DFT results

CaO2H2 (Pmmn) was studied in DFT-PBE, where its V/N equals 11.3 Å3/atom. When CaO2H2 (P-3m1) is measured, the volume is 10.96 Å³/atom (298 K, diffraction).
Within DFT (r2SCAN), AlCo2SrO6 (C2/m, no. 12) is found to have a largest site-resolved magnetic moment of 0.80 μB, a μ_0M of 0.10 T and a ferromagnetic stabilization energy relative to the lowest competing magnetic order of 16 meV per magnetic atom.
Within DFT-PBE, Na2SO4 (I-42d, no. 122) is found to have a V/N of 14.6 Å3/atom. In the lab, Na2SO4 (Cmcm) shows a volume of 12.57 Å³/atom (diffraction).
Within r²SCAN+rVV10, Np3LiSb5 (P6_3/mcm, no. 193) (remark: the magnetic order is undecided) is found to have a largest site-resolved magnetic moment of 3.69 μB, a μ_0M of 0.18 T, an absolute spin polarisation at the Fermi level of 11 % and a ferromagnetic stabilization energy relative to the lowest competing magnetic order of -1 meV per magnetic atom.
LuPbTlF6 (P-6, no. 174) was studied in hybrid DFT (HSE06), where its calculated lowest direct bandgap equals 3.89 eV, its calculated density equals 8.62 g cm⁻³ and its energy relative to the most stable decomposition products equals 50 meV atom⁻¹.
ZnRb2I4 (P2_1/m, no. 11) was studied in HSEsol, where its V/N equals 43.1 Å3/atom.
NaCuTiF7 (Imma) was studied in DFT (r2SCAN), where its V/N equals 14.4 Å3/atom.
trigonal Mg3As2 (start: r²SCAN) was studied in G0W0@r²SCAN, where its smallest direct energy gap from single-shot GW with r²SCAN orbitals and eigenvalues equals 2.16 eV and its smallest vertical gap minus band gap by single-shot GW on r2SCAN orbitals equals 0.19 eV. In the lab, Mg3As2 (cubic, Ia-3) shows a band gap of 2.6 eV.
Within r²SCAN+U+rVV10, MoPbCl6 (C2, no. 5) is found to have a calculated density of 3.86 g cm⁻³ and an energy relative to the most stable decomposition products of 22 meV atom⁻¹.
ZnOs5B4 (P3m1, no. 156) was studied in DFT-PBE, where its V/N equals 11.3 Å3/atom.
MgCa2P2 (Pnma, no. 62) was studied in DFT (r2SCAN), where its V/N equals 23.7 Å3/atom.
Within DFT-PBE, NiSc4Si5 (Pmmn, no. 59) is found to have a calculated density of 3.72 g cm⁻³, an energy relative to the most stable decomposition products of 10 meV atom⁻¹, an E_coh of 5.20 eV per atom and a DOS at E_F of 0.46 per eV per atom.